Simulation summary

ZrNbCO (P4/mmm), on the lattice of ZrNbCN by PBEsol+DMFT → largest lasting moment of a d shell in the paramagnet 0.090 μB, largest instantaneous moment of a d shell 1.636 μB, mass enhancement of the quasiparticles 1.053
Sc₂Zr₂FeRuCo₂ (#107), ε_biax = +2.4% in the (001) plane, all other strains zero by r2SCAN → lowest optical phonon at the zone centre (negative if imaginary) 109.8 cm⁻¹
Mn₃B₄ (#71) by MACE-MPA-0 (machine-learned potential) → formation energy -0.49 eV/atom; vs experiment: formation enthalpy -236.4 kJ/mol (orthorhombic, 298 K)
NaBiHf₂O₆ (#146) by r2SCAN → mean electron effective mass 0.58 m_e
SiGeO4 (I41/a) by LDA (remark: doubtful: it relaxed to a cell whose proportions differ from the given one's by over 8%) → volume 10.3 Å³/atom
ScHfZnCd (#99) by MS0 → density of states within about 0.2 eV of the Fermi level 0.724 states/eV per atom, mean Fermi velocity 2.848 10⁵ m/s
ordered LiHgP₀.₅Sb₀.₅ (#160), -1.5% axial strain in the [1-100] direction by PET-MAD-S 1.6 (machine-learned potential) (remark: without LO-TO splitting) → highest zone-center phonon frequency 305 cm-1
Ta3Ir2In3 (P-62m) by HSE06 → density of states within about 0.2 eV of the Fermi level 0.465 states/eV per atom
B31 nickel monosilicide, +0.75% axial strain in the [010] direction by HSE06 → volume 11.8 Å³/atom; vs experiment: unstrained NiSi (Pnma): volume 12.15 Å³/atom (diffraction)
Cs₂ThBr₅I (#107), -0.8% axial strain in the [100] direction by PBEsol → energy relative to the unstrained cell 0.112 meV/atom, uniaxial stress, positive in tension -0.115 GPa
Li₂CdSnBr₆ (#146), -1.5% isotropic strain within the (10-10) plane by HSE06 → volume 27.5 Å³/atom
YLuO₃ (#62), ε_biax = +4.5% in the (001) plane, all other strains zero by r2SCAN → theoretical smallest direct gap 4.544 eV
Mg₅CdS₃Se₃ (#25) by HISS → theoretical band gap 2.44 eV
In3AlP3Sb (Cm) by r2SCAN → volume 26.4 Å³/atom
Mn3Pb (P4mm) by MACE-MPA-0 (machine-learned potential) (remark: doubtful) → volume 16.2 Å³/atom
LiLaNBr (#160) by PBEsol → mean electron effective mass 0.41 m_e
LaLuNb2O8 (Cm) by PET-MAD-S 1.6 (machine-learned potential) → volume 13.2 Å³/atom
Ni6AlAs (P4/mmm) by r2SCAN → density of states within about 0.2 eV of the Fermi level 0.682 states/eV per atom
HfZn₃ (#123) by vdW-DF3-opt2 → density of states within about 0.2 eV of the Fermi level 0.428 states/eV per atom
MgTiN₂ (#166), at 4.5 GPa by B3PW91 → theoretical band gap 1.71 eV
ordered In₂Si₁.₅Ge₀.₅O₇ (#166) by HLE16 → mean electronic relative permittivity 3.720, long-wavelength refractive index (mean over directions) 1.929, birefringence (extraordinary less ordinary index) -0.021
ordered Cs₁.₅Li₁.₅P (#166) by r2SCAN → lowest optical phonon at the zone centre (negative if imaginary) 34.99 cm⁻¹
ordered Cu₂ZrSe₁.₅S₁.₅ (#8) by PET-OMAD-S+D3(BJ) (machine-learned potential) → formation energy -0.83 eV/atom
HfMo₂C₂N (#156) by r2SCAN → resistivity times mean free path, ρλ (along c) 392.2 10⁻¹⁶ Ω m²